We ran Boltzmann equation in PET-MAD, on a structure that the potential relaxed and DFT didn't on ScAlN2 (space group #26) (temperature: 300) and found that its average κL at 300 K (MLIP, BTE) is 48.64 W/(m K), its largest principal value of the lattice thermal conductivity tensor at 300 K (machine learning interatomic potential, phonon BTE) is 56.85 W/(m K), its MLIP-BTE phonon thermal conductivity at 300 K, minimised over all directions is 37.09 W/(m K), its max-to-min anisotropy ratio of the phonon thermal conductivity at 300 K from BTE calculations with a machine-learned force field is 1.53, its κL,avg (300 K, isotopically pure, BTE, MLIP) is 48.66 W/(m K) and its avg. phonon linewidth/frequency (300 K, BTE, ML potential) is 0.56 %.
We ran Boltzmann equation in PET-OMat, on a structure that the potential relaxed and DFT didn't on α-MnMoO4-type CrVO4 (space group C2/m) (temperature: 300) (remark: without scattering by spins) and found that its average κL at 300 K (MLIP, BTE) is 7.47 W/(m K), its largest principal value of the lattice thermal conductivity tensor at 300 K (machine learning interatomic potential, phonon BTE) is 7.87 W/(m K), its MLIP-BTE phonon thermal conductivity at 300 K, minimised over all directions is 6.97 W/(m K), its max-to-min anisotropy ratio of the phonon thermal conductivity at 300 K from BTE calculations with a machine-learned force field is 1.13, its κL,avg (300 K, isotopically pure, BTE, MLIP) is 7.49 W/(m K) and its a-axis lattice thermal conductivity at 300 K (BTE, machine-learned potential) is 7.59 W/(m K).
We ran Boltzmann equation in PET-OMAD, on a structure that the potential relaxed and DFT didn't on AgPtO2 (space group #10) (temperature: 300) and found that its average κL at 300 K (MLIP, BTE) is 7.05 W/(m K), its largest principal value of the lattice thermal conductivity tensor at 300 K (machine learning interatomic potential, phonon BTE) is 12.89 W/(m K), its MLIP-BTE phonon thermal conductivity at 300 K, minimised over all directions is 2.05 W/(m K), its max-to-min anisotropy ratio of the phonon thermal conductivity at 300 K from BTE calculations with a machine-learned force field is 6.30, its κL,avg (300 K, isotopically pure, BTE, MLIP) is 7.12 W/(m K) and its avg. phonon linewidth/frequency (300 K, BTE, ML potential) is 6.17 %.
When beta-NaFeO2-type ZnGeN2 (temperature: 300) is calculated with Boltzmann equation in PET-MAD, on a structure that the potential relaxed and DFT didn't, the average κL at 300 K (MLIP, BTE) is 68.33 W/(m K), the largest principal value of the lattice thermal conductivity tensor at 300 K (machine learning interatomic potential, phonon BTE) is 73.13 W/(m K), the MLIP-BTE phonon thermal conductivity at 300 K, minimised over all directions is 64.08 W/(m K), the max-to-min anisotropy ratio of the phonon thermal conductivity at 300 K from BTE calculations with a machine-learned force field is 1.14, the κL,avg (300 K, isotopically pure, BTE, MLIP) is 74.51 W/(m K) and the avg. phonon linewidth/frequency (300 K, BTE, ML potential) is 0.71 %.
When Cu2CdSnSe3S (space group Cm) (temperature: 300) is calculated with Boltzmann equation in PET-MAD, on a structure that the potential relaxed and DFT didn't (remark: without scattering by electrons), the average κL at 300 K (MLIP, BTE) is 4.49 W/(m K), the largest principal value of the lattice thermal conductivity tensor at 300 K (machine learning interatomic potential, phonon BTE) is 4.82 W/(m K), the MLIP-BTE phonon thermal conductivity at 300 K, minimised over all directions is 4.29 W/(m K), the max-to-min anisotropy ratio of the phonon thermal conductivity at 300 K from BTE calculations with a machine-learned force field is 1.12, the κL,avg (300 K, isotopically pure, BTE, MLIP) is 4.53 W/(m K) and the a-axis lattice thermal conductivity at 300 K (BTE, machine-learned potential) is 4.75 W/(m K).
When MgV4O10 (space group #2) (temperature: 300) is calculated with Boltzmann equation in PET-OMat, on a structure that the potential relaxed and DFT didn't (remark: without scattering by spins), the average κL at 300 K (MLIP, BTE) is 6.22 W/(m K), the largest principal value of the lattice thermal conductivity tensor at 300 K (machine learning interatomic potential, phonon BTE) is 7.40 W/(m K), the MLIP-BTE phonon thermal conductivity at 300 K, minimised over all directions is 4.95 W/(m K), the max-to-min anisotropy ratio of the phonon thermal conductivity at 300 K from BTE calculations with a machine-learned force field is 1.50, the κL,avg (300 K, isotopically pure, BTE, MLIP) is 6.23 W/(m K) and the a-axis lattice thermal conductivity at 300 K (BTE, machine-learned potential) is 5.22 W/(m K).
We ran Boltzmann equation in PET-MAD, on a structure that the potential relaxed and DFT didn't on Ga2SiTe (space group #122) (temperature: 300) and found that its average κL at 300 K (MLIP, BTE) is 13.56 W/(m K), its largest principal value of the lattice thermal conductivity tensor at 300 K (machine learning interatomic potential, phonon BTE) is 14.02 W/(m K), its MLIP-BTE phonon thermal conductivity at 300 K, minimised over all directions is 12.64 W/(m K), its max-to-min anisotropy ratio of the phonon thermal conductivity at 300 K from BTE calculations with a machine-learned force field is 1.11, its κL,avg (300 K, isotopically pure, BTE, MLIP) is 13.98 W/(m K) and its avg. phonon linewidth/frequency (300 K, BTE, ML potential) is 0.52 %.
Experimentally, CdIn2Te4 (I-4) has a thermal conductivity of 1.2 W/(m K) (300 K). We ran Boltzmann equation in PET-MAD, on a structure that the potential relaxed and DFT didn't on CdIn2Te4 (space group I-4) (temperature: 300) and found that its average κL at 300 K (MLIP, BTE) is 2.86 W/(m K), its largest principal value of the lattice thermal conductivity tensor at 300 K (machine learning interatomic potential, phonon BTE) is 3.26 W/(m K), its MLIP-BTE phonon thermal conductivity at 300 K, minimised over all directions is 2.66 W/(m K), its max-to-min anisotropy ratio of the phonon thermal conductivity at 300 K from BTE calculations with a machine-learned force field is 1.23, its κL,avg (300 K, isotopically pure, BTE, MLIP) is 2.90 W/(m K) and its avg. phonon linewidth/frequency (300 K, BTE, ML potential) is 1.11 %.
We ran Boltzmann equation in PET-MAD, on a structure that the potential relaxed and DFT didn't on LaScSe3 (space group #62) (temperature: 300) and found that its average κL at 300 K (MLIP, BTE) is 2.17 W/(m K), its largest principal value of the lattice thermal conductivity tensor at 300 K (machine learning interatomic potential, phonon BTE) is 2.47 W/(m K), its MLIP-BTE phonon thermal conductivity at 300 K, minimised over all directions is 1.94 W/(m K), its max-to-min anisotropy ratio of the phonon thermal conductivity at 300 K from BTE calculations with a machine-learned force field is 1.28, its κL,avg (300 K, isotopically pure, BTE, MLIP) is 2.21 W/(m K) and its avg. phonon linewidth/frequency (300 K, BTE, ML potential) is 1.48 %.
We ran Boltzmann equation in PET-MAD, on a structure that the potential relaxed and DFT didn't on SrO2 (space group C2/c) (temperature: 300) and found that its average κL at 300 K (MLIP, BTE) is 6.82 W/(m K), its largest principal value of the lattice thermal conductivity tensor at 300 K (machine learning interatomic potential, phonon BTE) is 7.30 W/(m K), its MLIP-BTE phonon thermal conductivity at 300 K, minimised over all directions is 6.16 W/(m K), its max-to-min anisotropy ratio of the phonon thermal conductivity at 300 K from BTE calculations with a machine-learned force field is 1.19, its κL,avg (300 K, isotopically pure, BTE, MLIP) is 6.84 W/(m K) and its avg. phonon linewidth/frequency (300 K, BTE, ML potential) is 2.31 %.
We ran Boltzmann equation in PET-MAD, on a structure that the potential relaxed and DFT didn't on Ga2Ge2O7 (space group #2) (temperature: 300) and found that its average κL at 300 K (MLIP, BTE) is 5.36 W/(m K), its largest principal value of the lattice thermal conductivity tensor at 300 K (machine learning interatomic potential, phonon BTE) is 6.78 W/(m K), its MLIP-BTE phonon thermal conductivity at 300 K, minimised over all directions is 3.52 W/(m K), its max-to-min anisotropy ratio of the phonon thermal conductivity at 300 K from BTE calculations with a machine-learned force field is 1.93, its κL,avg (300 K, isotopically pure, BTE, MLIP) is 5.40 W/(m K) and its avg. phonon linewidth/frequency (300 K, BTE, ML potential) is 1.93 %.
We ran Boltzmann equation in PET-MAD, on a structure that the potential relaxed and DFT didn't on CaSi2O5 (space group Pbam) (temperature: 300) and found that its average κL at 300 K (MLIP, BTE) is 13.74 W/(m K), its largest principal value of the lattice thermal conductivity tensor at 300 K (machine learning interatomic potential, phonon BTE) is 14.83 W/(m K), its MLIP-BTE phonon thermal conductivity at 300 K, minimised over all directions is 12.08 W/(m K), its max-to-min anisotropy ratio of the phonon thermal conductivity at 300 K from BTE calculations with a machine-learned force field is 1.23, its κL,avg (300 K, isotopically pure, BTE, MLIP) is 13.88 W/(m K) and its avg. phonon linewidth/frequency (300 K, BTE, ML potential) is 0.99 %.
We ran Boltzmann equation in PET-MAD, on a structure that the potential relaxed and DFT didn't on CdSeO3 (space group #62) (temperature: 300) and found that its average κL at 300 K (MLIP, BTE) is 3.74 W/(m K), its largest principal value of the lattice thermal conductivity tensor at 300 K (machine learning interatomic potential, phonon BTE) is 4.25 W/(m K), its MLIP-BTE phonon thermal conductivity at 300 K, minimised over all directions is 3.25 W/(m K), its max-to-min anisotropy ratio of the phonon thermal conductivity at 300 K from BTE calculations with a machine-learned force field is 1.31, its κL,avg (300 K, isotopically pure, BTE, MLIP) is 3.77 W/(m K) and its avg. phonon linewidth/frequency (300 K, BTE, ML potential) is 3.45 %.
In experiments on Sc2O3 (Ia-3), the thermal conductivity is 16.5 W/(m K) (295 K). We ran Boltzmann equation in PET-MAD, on a structure that the potential relaxed and DFT didn't on Sc2O3 (space group #206) (temperature: 300) and found that its average κL at 300 K (MLIP, BTE) is 12.63 W/(m K), its largest principal value of the lattice thermal conductivity tensor at 300 K (machine learning interatomic potential, phonon BTE) is 12.63 W/(m K), its MLIP-BTE phonon thermal conductivity at 300 K, minimised over all directions is 12.63 W/(m K), its max-to-min anisotropy ratio of the phonon thermal conductivity at 300 K from BTE calculations with a machine-learned force field is 1.00, its κL,avg (300 K, isotopically pure, BTE, MLIP) is 12.63 W/(m K) and its avg. phonon linewidth/frequency (300 K, BTE, ML potential) is 1.30 %.
We ran Boltzmann equation in PET-MAD, on a structure that the potential relaxed and DFT didn't on Y4C2F (space group R-3m) (temperature: 300) (remark: without scattering by electrons; metallic, and in good metals electrons carry most of the heat; the lattice part leaves out scattering by electrons, so may be too high) and found that its average κL at 300 K (MLIP, BTE) is 4.13 W/(m K), its largest principal value of the lattice thermal conductivity tensor at 300 K (machine learning interatomic potential, phonon BTE) is 5.35 W/(m K), its MLIP-BTE phonon thermal conductivity at 300 K, minimised over all directions is 1.70 W/(m K), its max-to-min anisotropy ratio of the phonon thermal conductivity at 300 K from BTE calculations with a machine-learned force field is 3.15, its κL,avg (300 K, isotopically pure, BTE, MLIP) is 4.14 W/(m K) and its a-axis lattice thermal conductivity at 300 K (BTE, machine-learned potential) is 5.35 W/(m K).
We ran Boltzmann equation in PET-OMat, on a structure that the potential relaxed and DFT didn't on Fe4(PO4)3 (space group #9) (temperature: 300) (remark: without scattering by spins) and found that its average κL at 300 K (MLIP, BTE) is 2.01 W/(m K), its largest principal value of the lattice thermal conductivity tensor at 300 K (machine learning interatomic potential, phonon BTE) is 2.34 W/(m K), its MLIP-BTE phonon thermal conductivity at 300 K, minimised over all directions is 1.59 W/(m K), its max-to-min anisotropy ratio of the phonon thermal conductivity at 300 K from BTE calculations with a machine-learned force field is 1.47, its κL,avg (300 K, isotopically pure, BTE, MLIP) is 2.01 W/(m K) and its a-axis lattice thermal conductivity at 300 K (BTE, machine-learned potential) is 2.19 W/(m K).
When Sr2GaGeN (space group #11) (temperature: 300) is calculated with Boltzmann equation in PET-MAD, on a structure that the potential relaxed and DFT didn't, the average κL at 300 K (MLIP, BTE) is 3.59 W/(m K), the largest principal value of the lattice thermal conductivity tensor at 300 K (machine learning interatomic potential, phonon BTE) is 5.26 W/(m K), the MLIP-BTE phonon thermal conductivity at 300 K, minimised over all directions is 2.17 W/(m K), the max-to-min anisotropy ratio of the phonon thermal conductivity at 300 K from BTE calculations with a machine-learned force field is 2.42, the κL,avg (300 K, isotopically pure, BTE, MLIP) is 3.65 W/(m K) and the avg. phonon linewidth/frequency (300 K, BTE, ML potential) is 1.83 %.
We ran Boltzmann equation in PET-MAD, on a structure that the potential relaxed and DFT didn't on Ca2ZnSe3 (space group #9) (temperature: 300) and found that its average κL at 300 K (MLIP, BTE) is 1.92 W/(m K), its largest principal value of the lattice thermal conductivity tensor at 300 K (machine learning interatomic potential, phonon BTE) is 2.45 W/(m K), its MLIP-BTE phonon thermal conductivity at 300 K, minimised over all directions is 1.53 W/(m K), its max-to-min anisotropy ratio of the phonon thermal conductivity at 300 K from BTE calculations with a machine-learned force field is 1.60, its κL,avg (300 K, isotopically pure, BTE, MLIP) is 1.95 W/(m K) and its avg. phonon linewidth/frequency (300 K, BTE, ML potential) is 1.97 %.
When Ho2O2S (space group P-3m1) (temperature: 300) is calculated with Boltzmann equation in PET-OMat, on a structure that the potential relaxed and DFT didn't, the average κL at 300 K (MLIP, BTE) is 12.90 W/(m K), the largest principal value of the lattice thermal conductivity tensor at 300 K (machine learning interatomic potential, phonon BTE) is 15.08 W/(m K), the MLIP-BTE phonon thermal conductivity at 300 K, minimised over all directions is 8.52 W/(m K), the max-to-min anisotropy ratio of the phonon thermal conductivity at 300 K from BTE calculations with a machine-learned force field is 1.77, the κL,avg (300 K, isotopically pure, BTE, MLIP) is 12.93 W/(m K) and the avg. phonon linewidth/frequency (300 K, BTE, ML potential) is 1.27 %.
When ZnGa2Se4 (space group #82) (temperature: 300) is calculated with Boltzmann equation in PET-MAD, on a structure that the potential relaxed and DFT didn't, the average κL at 300 K (MLIP, BTE) is 8.47 W/(m K), the largest principal value of the lattice thermal conductivity tensor at 300 K (machine learning interatomic potential, phonon BTE) is 10.00 W/(m K), the MLIP-BTE phonon thermal conductivity at 300 K, minimised over all directions is 7.70 W/(m K), the max-to-min anisotropy ratio of the phonon thermal conductivity at 300 K from BTE calculations with a machine-learned force field is 1.30, the κL,avg (300 K, isotopically pure, BTE, MLIP) is 8.75 W/(m K) and the avg. phonon linewidth/frequency (300 K, BTE, ML potential) is 0.71 %.
When YScSe3 (space group #62) (temperature: 300) is calculated with Boltzmann equation in PET-MAD, on a structure that the potential relaxed and DFT didn't, the average κL at 300 K (MLIP, BTE) is 1.69 W/(m K), the largest principal value of the lattice thermal conductivity tensor at 300 K (machine learning interatomic potential, phonon BTE) is 1.77 W/(m K), the MLIP-BTE phonon thermal conductivity at 300 K, minimised over all directions is 1.63 W/(m K), the max-to-min anisotropy ratio of the phonon thermal conductivity at 300 K from BTE calculations with a machine-learned force field is 1.09, the κL,avg (300 K, isotopically pure, BTE, MLIP) is 1.70 W/(m K) and the avg. phonon linewidth/frequency (300 K, BTE, ML potential) is 2.52 %.
We ran Boltzmann equation in PET-MAD, on a structure that the potential relaxed and DFT didn't on WTe3O12 (space group #2) (temperature: 300, grain: 20) and found that its average κL at 300 K (MLIP, BTE) is 31.17 W/(m K), its largest principal value of the lattice thermal conductivity tensor at 300 K (machine learning interatomic potential, phonon BTE) is 35.70 W/(m K), its MLIP-BTE phonon thermal conductivity at 300 K, minimised over all directions is 28.35 W/(m K), its max-to-min anisotropy ratio of the phonon thermal conductivity at 300 K from BTE calculations with a machine-learned force field is 1.26, its κL,avg (300 K, isotopically pure, BTE, MLIP) is 31.79 W/(m K) and its avg. phonon linewidth/frequency (300 K, BTE, ML potential) is 1.03 %.
We ran Boltzmann equation in PET-OMat, on a structure that the potential relaxed and DFT didn't on NiTiO3 (space group #148) (temperature: 300) and found that its average κL at 300 K (MLIP, BTE) is 9.32 W/(m K), its largest principal value of the lattice thermal conductivity tensor at 300 K (machine learning interatomic potential, phonon BTE) is 9.89 W/(m K), its MLIP-BTE phonon thermal conductivity at 300 K, minimised over all directions is 9.03 W/(m K), its max-to-min anisotropy ratio of the phonon thermal conductivity at 300 K from BTE calculations with a machine-learned force field is 1.09, its κL,avg (300 K, isotopically pure, BTE, MLIP) is 9.40 W/(m K) and its avg. phonon linewidth/frequency (300 K, BTE, ML potential) is 2.59 %.
We ran Boltzmann equation in PET-MAD, on a structure that the potential relaxed and DFT didn't on Zn3GaAlO6 (space group #160) (temperature: 300) and found that its average κL at 300 K (MLIP, BTE) is 13.71 W/(m K), its largest principal value of the lattice thermal conductivity tensor at 300 K (machine learning interatomic potential, phonon BTE) is 15.67 W/(m K), its MLIP-BTE phonon thermal conductivity at 300 K, minimised over all directions is 9.80 W/(m K), its max-to-min anisotropy ratio of the phonon thermal conductivity at 300 K from BTE calculations with a machine-learned force field is 1.60, its κL,avg (300 K, isotopically pure, BTE, MLIP) is 14.19 W/(m K) and its avg. phonon linewidth/frequency (300 K, BTE, ML potential) is 1.93 %.